Simulation summary

Task: estimate the HSE06 hybrid DFT result for chalcopyrite copper aluminum sulfide.
Answer: ρ 3.437 g/cm3, mean distance to the closest neighbouring atom 2.280 Å, lattice constant a 5.341 Å, c lattice constant 10.48 Å and mean bond length at the S site for 4-fold coordination 2.298 Å
In experiments on it, the density is 3.47 g/cm³ (chalcopyrite) and a = 5.323, c = 10.44 Å (chalcopyrite, 298 K).

Q: What does DFT (PBEsol) give for magnesium telluride (Fm-3m)?
A: The theoretical smallest direct gap is 2.248 eV.
When MgTe (F-43m) is measured, the band gap is 3.6 eV.

Q: What does DFT-LDA give for GeSbSe3 (R3m) (remark: without LO-TO splitting)?
A: The highest-frequency Γ mode without LO–TO splitting is 229 cm-1.

Task: estimate the DFT (PBEsol) result for Ca2MoO5 (C2).
Answer: theoretical band gap Eg 2.97 eV

Task: estimate the DFT (PBEsol) result for nickel disilicide (Fm-3m) (+2% (001) biaxial strain, out-of-plane dimension fixed).
Answer: ρ(300 K) 11.2 uOhm cm
Experiment gives unstrained NiSi2 (Fm-3m) a resistivity of 50 μΩ cm (approximate).

Task: estimate the HSE06 hybrid DFT result for InY5 (P4/mmm).
Answer: density of states within about 0.2 eV of the Fermi energy 1.112 states/eV per atom, G_VRH 21.45 GPa, Hill-averaged Young's modulus 55.22 GPa, elastic constant C11 73.73 GPa, elastic constant C12 17.43 GPa and elastic constant C13 38.26 GPa

Q: What does BEEF-vdW give for HfSe2 (P63mc)?
A: The atomic volume is 27.8 Å³ per atom.

Q: What does DFT (PBEsol) give for Cu2Ti3AgPt4 (Pmmm)?
A: The theoretical band gap Eg is 0.00 eV.